Computed values

Task: estimate the rVV10 result for C₁₇H₁₃F₃O₅S (P-1).
Answer: lattice parameter along the a axis 8.226 angstrom, b-axis lattice constant 9.270 angstrom, cell parameter along the c axis 11.03 angstrom, density 1.631 g/cm3, mean NN distance 1.222 angstrom and minimum first-shell coordination distance d_min of O 1.367 angstrom

Task: estimate the DFT-PBEsol result for PrPtPdGa (P6₃mc).
Answer: calculated bandgap energy 0.00 eV

Q: What does DFT-HSE06 give for CsGeO6Br (P312) (on the lattice of CsGeO6I)?
A: The calculated E_g^dir is 3.311 eV.

Q: What does DFT-HSE06 give for SrMoO₃ (Imma) ((001) in-plane biaxial strain of +1.6%)?
A: The DOS near E_F (about ±0.4 eV) is 0.313 states/eV per atom, the strain-induced change in total energy is 5.929 meV per atom and the half-trace of the in-plane stress tensor (compression negative) is 4.803 GPa.

Q: What does DFT-PBEsol give for Be₂ZnSe₂Te (I-4m2)?
A: The ΔH_f is -0.58 eV/atom.

Q: What does DFT-HSE06 give for UCuAs₂ (P4/nmm) ((001) in-plane biaxial strain of +1.5%)?
A: The DOS near E_F (about ±0.2 eV) is 0.259 states/eV per atom and the electron spin polarization in an energy window around E_F is 33.83 %.

Task: estimate the DFT-r2SCAN result for zinc-blende HgSe.
Answer: mean atomic volume 29.7 Å³/atom
Measurements on HgSe (F-43m) find a volume of 28.15 Å³/atom (diffraction).

Task: estimate the B1WC result for Cs₂BaCdAs₂ (I4mm).
Answer: calculated bandgap energy 1.04 eV